Computed values

Ba2Sc4HfZrO12 (space group Pm), at 4 GPa by PBEsol -> volume 12.2 Å³ per atom
TaNb2P3 (space group Cm) by MS2 -> theoretical band gap 0.00 eV
orthorhombic MgAs2O5 (space group Cmcm) by PW91 -> volume 12.6 Å³ per atom
CuAu-ordered GaInP2, lattice parameters set to InAlP2 values by PBEsol+D3(BJ) -> electron effective mass 0.07 electron masses; vs observed: GaInP2 (alloy, F-43m): electron mass = 0.092 m_e (film, optically detected cyclotron resonance)
Cu3NbTe2S2 (space group Cmm2) by MACE-MPA-0+D3(BJ) (machine-learned potential) -> bulk modulus 42 GPa
cryolite-type Na3GdBr6 (space group P21/c) by PBE+U -> volume 31.4 Å³ per atom
tetragonal FeNdSi (space group P4/nmm) by PBE -> lattice constant a 4.068 Å, lattice constant c 6.856 Å, density 6.679 g/cm³, mean distance to the nearest neighbour 2.539 Å, shortest distance from Nd to its first shell of neighbours 2.957 Å, longest distance from Nd to its first shell of neighbours 3.282 Å; vs observed: a = 4.057, c = 6.893 Å (PbFCl type)
trigonal CuNi2Co5 (space group P3m1) by LDA -> volume 10.1 Å³ per atom
trigonal ZnCdMgO3 (space group P3m1), (11-20) plane strained biaxially by -2% by HSE06@PBE -> theoretical band gap 2.81 eV
orthorhombic Hf2ZrPb3O9 (space group Cmm2) by MACE-MPA-0 (machine-learned potential) (remark: without LO-TO splitting) -> highest zone-center phonon 718 cm⁻¹
hexagonal NiSi (space group P6_3/mmc) by RPBE -> density of states within about 0.2 eV of the Fermi level 0.451 states/eV per atom, mean Fermi velocity 7.057 10⁵ m/s
tetragonal PdPtFe2 (space group P4/mmm), nonmagnetic calculation by PBE -> volume 12.9 Å³ per atom
tetragonal TiZr3O8 (space group I-42m) by r²SCAN -> theoretical band gap 3.88 eV
orthorhombic Zn3Mg2O5 (space group Imm2) by PBE+D3(BJ) -> theoretical band gap 1.55 eV; vs observed: Zn0.6Mg0.4O (alloy, wurtzite, P63mc): optical gap = 4.35 eV (film, 298 K, direct-gap plot, excitonic edge, barrier layer, optical transmittance)
CuPt-ordered Ga2PAs, lattice parameters set to Al2PAs values by PBEsol -> elastic constant C33 152.1 GPa, elastic constant C44 42.05 GPa, Poisson's ratio (Hill average) 0.230, longitudinal speed of sound in a polycrystal 5.356 km/s, transverse speed of sound in a polycrystal 3.172 km/s, elastic Debye temperature 375.2 K
tetragonal AlIn2YN4 (space group I4/mmm), at p = 2 GPa by HSE03 -> theoretical band gap 0.94 eV
Ni2MnCl6, 2D form by SCAN -> ionization energy 6.68 eV
monoclinic MoTi3Si2C6 (space group C2), (001) plane strained biaxially by -2% by LDA -> density of states within about 0.4 eV of the Fermi level 0.432 states/eV per atom
NaScSn2O6 (space group I-42m) by PBE -> electron effective mass 0.32 electron masses
Ti3V3C2N4 (space group C2/m), -1.2% biaxial strain in the (001) plane by PET-OMat-S (machine-learned potential) -> energy relative to the unstrained cell 4.862 meV/atom, mean in-plane stress, positive in tension -7.038 GPa
trigonal HgMg5Se2Te4 (space group P3m1) by PET-MAD-S 1.6 (machine-learned potential) -> bulk modulus 39 GPa
orthorhombic Zn2CaSi2 (space group Imm2) by PET-MAD-S 1.6 (machine-learned potential) -> formation energy -0.24 eV per atom
rhombohedral HgCdSe2 (space group R3m) by PET-OMat-S (machine-learned potential) -> elastic constant C44 12.52 GPa, Poisson's ratio (Hill average) 0.348, longitudinal speed of sound in a polycrystal 3.100 km/s, transverse speed of sound in a polycrystal 1.498 km/s, elastic Debye temperature 160.7 K
monoclinic BiCuCl4 (space group C2/m) by PBE+D3(BJ) -> volume 25.4 Å³ per atom